## (100) tetragonal ordered In0.8Al0.2P surface (space group No. 119), film thickness 4.1 Å
MGGAC results
calculated lowest direct band-gap energy E_dir: 2.640 eV
measured: In0.8Al0.2P (P63mc): band gap = 1.8 eV (nanostructure, 300 K, broad cathodoluminescence peak assigned to the shell)

## Pb2HgS3 (space group C2/m), (100) surface, 18.0 Å film
HSE06 results
calculated lowest direct band-gap energy E_dir: 1.608 eV

## tetragonal ordered Mg0.5Cd0.25Zn0.25Se (space group No. 121)
TM results
calculated lowest direct band-gap energy E_dir: 1.877 eV

## (100) orthorhombic Rb3AuSn4 surface (space group No. 59), film thickness 14.1 Å
HISS results
calculated lowest direct band-gap energy E_dir: 0.953 eV

## orthorhombic ordered Cd0.6Hg0.4S (space group No. 44)
HSE06 results
calculated lowest direct band-gap energy E_dir: 1.292 eV

## Cs2KI3, slab cut parallel to the (11-20) plane, ~10 Å thick ({110} of the parent cubic lattice), outermost Cs replaced by Rb
HSEsol results
calculated lowest direct band-gap energy E_dir: 4.392 eV

## orthorhombic Ca2ZrO4 (space group No. 55)
PBEsol results
calculated lowest direct band-gap energy E_dir: 3.814 eV

## (010) orthorhombic ordered In0.8Al0.2P0.4Sb0.6 surface (space group No. 44), film thickness 8.8 Å
HISS+SOC results
calculated lowest direct band-gap energy E_dir: 1.205 eV

## (010) monoclinic Sr2PbSnO6 surface (space group No. 14), film thickness 8.8 Å
HISS results
calculated lowest direct band-gap energy E_dir: 2.780 eV

## Rb2NbO3F, slab cut parallel to the (100) plane, approximately 10 Å thick, with Na on the outermost Rb sites
HSE06 results
calculated lowest direct band-gap energy E_dir: 3.018 eV

## (010) orthorhombic silver indium diselenide surface, film thickness 8.5 Å
HSE06 results
calculated lowest direct band-gap energy E_dir: 1.926 eV
measured: bulk AgInSe2 (I-42d): band gap = 1.18 eV

## (110) monoclinic Sr2Sc2O5 surface (space group No. 12), film thickness 7.7 Å
HISS results
calculated lowest direct band-gap energy E_dir: 4.553 eV

## W2S3Se (space group P21/m), sheet, 2 layers
rSCAN results
calculated lowest direct band-gap energy E_dir: 1.819 eV

## hexagonal WTe2 (tungsten telluride) (space group No. 187), freestanding sheet, 2 monolayers
LDA results
calculated lowest direct band-gap energy E_dir: 1.021 eV

## (11-20) trigonal CsRhSe2 surface (space group No. 164), film thickness 11.6 Å
HISS results
calculated lowest direct band-gap energy E_dir: 1.597 eV

## TlSbTeO6 (space group P312), (11-20) surface, 5.3 Å film
HSE06 results
calculated lowest direct band-gap energy E_dir: 3.903 eV

## (11-20) rhombohedral ordered Hg0.2Zn0.8S0.6Te0.4 surface (space group No. 160), film thickness 8.1 Å
HSE06 results
calculated lowest direct band-gap energy E_dir: 2.349 eV

## (001) orthorhombic ordered Rb0.5Li0.5Br surface (space group No. 71), film thickness 7.7 Å
HSE12s results
calculated lowest direct band-gap energy E_dir: 5.032 eV

## (110) orthorhombic SrAg2GeS4 surface (space group No. 31), film thickness 10.6 Å
HSE06 results
calculated lowest direct band-gap energy E_dir: 2.985 eV

## La2CrO6 (space group C2/c), (001) surface, 12.0 Å film
HSE06 results
calculated lowest direct band-gap energy E_dir: 3.321 eV
measured: bulk La2CrO6 (C2/c): band gap = 2.39 eV (powder, diffuse reflectance absorption edge)

## CoI3 (space group R-3), sheet, 2 layers
HSE06 results
calculated lowest direct band-gap energy E_dir: 1.776 eV

## (11-20) rhombohedral ordered Cd0.8Zn0.2S0.2Se0.8 surface (space group No. 160), film thickness 4.2 Å
HSE06 results
calculated lowest direct band-gap energy E_dir: 2.905 eV

## monoclinic ordered MoS1.2Se0.8 (space group No. 8)
optB88-vdW results
calculated lowest direct band-gap energy E_dir: 1.382 eV

## monoclinic HfH2Se2 (space group No. 12)
HSE06 results
calculated lowest direct band-gap energy E_dir: 2.309 eV